[r2SCAN+rVV10 with HSE06 band edges] wurtz-kesterite Ag₂ZnSiS₄ (010) covered by cubic xenon (111): valence offset (film less substrate) = -1.46 eV, conduction offset (film less substrate) = 2.53 eV
[r2SCAN+rVV10] Sr₅Cd₃Sb₃F₇ (space group P4/nmm): density = 5.63 g/cm³, energy above competing phases = 37 meV/atom, cohesive energy = 4.30 eV/atom
[r2SCAN+rVV10] P63mc AlN(11-20) on P4/mmm Ca3BN3(110): work of separation = 1.84 J/m², shortest distance across = 1.99 Å, interface dipole = 2.72 eV
[r2SCAN+rVV10 with HSE06 band edges] cubic FeCo (110) on α-NdB₃O₆ (101̄) (remark: this method failed a lab check: a barrier's change between two metals on one substrate; 4f levels left out): electron barrier = 3.66 eV, hole barrier = 3.79 eV
[r2SCAN+rVV10] Fm-3m Co(100) on Fm-3m HgF2(100) (remark: this method failed a lab check: work of separation): work of separation = 2.66 J/m²
[r2SCAN+rVV10 with HSE06 band edges] rhombohedral alumina (0001) covered by cubic aluminum arsenide (111)A: valence offset (film less substrate) = 3.10 eV, conduction offset (film less substrate) = -3.12 eV
[DFT-r2SCAN] Sc₃B₄O (space group R3̄m): formation energy = -1.5 eV per atom
[r2SCAN+rVV10 with HSE06 band edges] tetragonal tin (100) on cubic strontium sulfide (100) (remark: this method failed a lab check: a barrier's change between two metals on one substrate): electron barrier = 1.59 eV, hole barrier = 1.83 eV
[r2SCAN+rVV10] LaCuO₃ (space group Pbcm), partner: Au(111): work of adhesion to Au(111) by r2SCAN+rVV10 = 0.89 J/m²
[DFT-r2SCAN] BiMgZnInO₆ (space group R3): formation energy = -1.7 eV per atom
[r2SCAN+rVV10 with HSE06 band edges] body-centered tetragonal indium (101) on tetragonal BST50 (110) [perovskite (100)] (remark: this method failed a lab check: a barrier's change between two metals on one substrate): electron barrier = 0.125 eV, hole barrier = 3.18 eV
[DFT-r2SCAN] YHfN₂F (space group P3̄m1): energy given off on taking up solid Cu = 0.00 eV per Cu atom, mass that the first step takes up as Cu = 0.0 %
[r2SCAN+rVV10] palladium diselenide monolayer in contact with vanadium disulfide: unrelaxed work of separation = 0.291 J/m², spacing = 3.11 Å, work function of the contact = 5.67 eV, change of vacuum level on adding the sheet = -0.294 eV
[r2SCAN+rVV10 with HSE06 band edges] Cr(110) on NaTaO3(120) (orthorhombic perovskite structure): electron barrier = 0.0260 eV
[r2SCAN+rVV10] cubic gallium antimonide (110)/cubic rubidium hydride (100) junction: work of separation = 0.161 J/m², shortest distance across = 3.32 Å, interface dipole = 0.827 eV
[r2SCAN+rVV10] cubic lithium chloride (100)/cubic cadmium sulfide (100) junction: work of separation = 0.296 J/m², shortest distance across = 2.70 Å, interface dipole = -0.0896 eV
[r2SCAN+rVV10 with HSE06 band edges] Fm-3m CaF2(110) on Fd-3m Ca2Nb2O7(110): valence offset (film less substrate) = -3.59 eV, conduction offset (film less substrate) = 2.98 eV
[r2SCAN+rVV10] α-In₂Se₃ monolayer (tetrahedral indium down) in contact with platinum (111): unrelaxed work of separation = 0.943 J/m², spacing = 2.40 Å, work function of the contact = 5.84 eV, change of vacuum level on adding the sheet = 0.131 eV
[DFT-r2SCAN] HfNiAl (space group P6̄2m): bulk modulus = 158 GPa
[r2SCAN+rVV10] Cmmm BiTi8O7(010) on Pnma BaCl2(001) (remark: this method failed a lab check: work of separation): work of separation = 0.679 J/m²
[r2SCAN+rVV10] hexagonal tungsten carbide (101̄0)/cubic indium oxide (110) junction: shortest distance across = 1.38 Å, interface dipole = 1.29 eV
[dielectric-dependent PBE0] Si₀.₈Al₀.₂O₀.₇₆N₀.₇₆/4H-SiC interface (remark: a learned potential made the glass): calculated insulator gap = 6.11 eV
[r2SCAN+rVV10] Fm-3m Pt(100) on Ia-3 Lu2O3(100): shortest distance across = 2.03 Å, interface dipole = 0.833 eV
[r2SCAN with HSE06 band edges] cadmium selenide (101̄0) with a niobium disilicide overlayer (remark: this method failed a lab check: a barrier's change between two contacts on one III–V crystal; this method failed a lab check: a barrier's change between two nitrides or other such compounds on Si or Ge): electron barrier = 0.245 eV, hole barrier = 1.17 eV
[r2SCAN+rVV10] TaVCr (space group Imma), partner: Zn(0001), face: (0 1 0): work of adhesion to Zn(0001) by r2SCAN+rVV10 = 4.22 J/m², wetting ratio with Zn(0001) by r2SCAN+rVV10 = 3.54
[r2SCAN+rVV10] hcp osmium (0001)/tetragonal Ta₂Se (001) junction, coincidence cell 2: work of separation = 1.38 J/m², shortest distance across = 2.50 Å, contact potential = 1.78 eV
[r2SCAN+rVV10] fcc palladium (100)/orthorhombic AlGaN₂ (010) [wurtzite (10-10)] junction: shortest distance across = 2.06 Å, interface dipole = 0.191 eV
[r2SCAN+rVV10] P4132 Nb3Al2C(110) on Im-3m Na(110): work of separation = 1.22 J/m², shortest distance across = 2.81 Å, contact potential = 1.21 eV
[a dielectric-dependent hybrid + spin-orbit coupling] junction between β-Al₀.₂₅In₀.₂₅Ga₁.₅O₃ and β-(AlₓIn₁₋ₓ)₂O₃ (x = 0.75), strained to β-Al₀.₅Ga₁.₅O₃ (010) (remark: this method failed a lab check: barrier for holes): hole barrier from the first layer into the second = 0.294 eV
[r2SCAN+rVV10] β-FeSi₂ (010)/rhombohedral potassium bromate (112̄0) junction: work of separation = 3.28 J/m², shortest distance across = 1.59 Å, interface dipole = -0.00289 eV
[r2SCAN+rVV10 with HSE06 band edges] Pm-3m PaIr3(100) on Pm-3m BaZrO3(100) (remark: this method failed a lab check: a barrier's change between two metals on one substrate): electron barrier = 1.70 eV, hole barrier = 2.98 eV
[a Pourbaix diagram (r2SCAN, with tabulated energies of ions and oxides)] Zr₆Re₆AlSi₅ (space group P6̄2m), pH: 5: driving force to decompose in water at pH 5 and −0.46 V = 1.43 eV per atom, share of its atoms other than O and H that dissolve or leave as gas at pH 5 and −0.46 V = 0.00 %, volume of the solids with oxygen that it turns into at pH 5 and −0.46 V, over its own = 1.4